Simulation summary

Crystal & Symmetry & System & Theory & Remark & Computed E_g^dir [eV] & lab value \\
\hline
B1 calcium oxide & - & r2SCAN-optimized structure & DD-RSH-CAM & - & 7.50 & smallest direct gap = 6.88 eV (NaCl type, single crystal, 2 K, direct gap at X point) \\
TlBiS2 & R-3m & - & DFT-PBEsol & - & 0.19 & band gap = 0.4 eV \\
monoclinic Ba2O11Te2V2 & No. 11 & r2SCAN-optimized structure & LC-ωPBE & - & 9.92 & - \\
α-dysprosium(III) sulfide & - & r2SCAN-optimized structure & hybrid DFT (HSE06) & 4f levels left out & 1.51 & band gap = 1.77 eV (orthorhombic) \\
Tl6SI4 & P4/mnc & - & HSE06+D3 & - & 1.88 & band gap = 2.1 eV \\
tausonite (strontium titanate) & - & - & PBE+D3 & - & 2.23 & smallest direct gap = 3.77 eV (cubic perovskite, single crystal, 300 K, spectroscopic ellipsometry) \\
rhombohedral vanadium(III) chloride & No. 148 & - & vdW-DF2 & - & 0.12 & VCl3 (R-3): band gap = 2.08 eV (film, 1 layer, 4.3 K, scanning tunnelling spectroscopy) \\
orthorhombic CsHoTe3Zn & No. 63 & - & HSE06, corrected for spin-orbit coupling & 4f levels left out & 1.91 & band gap = 2.12 eV (approximate value) \\